RaHfN2 (Pna21) by r²SCAN -> static dielectric constant κ 14
double perovskite strontium yttrium tantalate by r²SCAN -> static dielectric constant κ 26; vs experiment: Sr(Y0.5Ta0.5)O3 (alloy, perovskite): static permittivity = 28 (ceramic, microwave frequency)
CaZr2O5 (Cmcm) by HSE -> static dielectric constant κ 12
LuYAl2O6 (Pmn2_1) by r²SCAN -> static dielectric constant κ 16
Cd14SnSe16 (Cm) by r2SCAN+rVV10 -> static dielectric constant κ 10
La2CoHfO6 (P2_1/c) by r2SCAN+U+rVV10, with HSE06's ε∞ -> static dielectric constant κ 24
AcNbO4 (I4_1/a) by r²SCAN -> static dielectric constant κ 14
pyrochlore calcium pyroantimonate by HSE -> static dielectric constant κ 12
barium metatantalate (BaTa2O6) (Pbam) by r²SCAN -> static dielectric constant κ 42; vs experiment: BaTa2O6 (phase not stated): static permittivity = 22 (film)
lanthanum tantalate (LaTaO4) (C2/c) by r²SCAN -> static dielectric constant κ 22; vs experiment: LaTaO4 (monoclinic P21/c): static permittivity = 21.2 (ceramic, 300 K, infrared reflectivity fit)
Pb2BeSi2O7 (P-42_1m) by r²SCAN -> static dielectric constant κ 17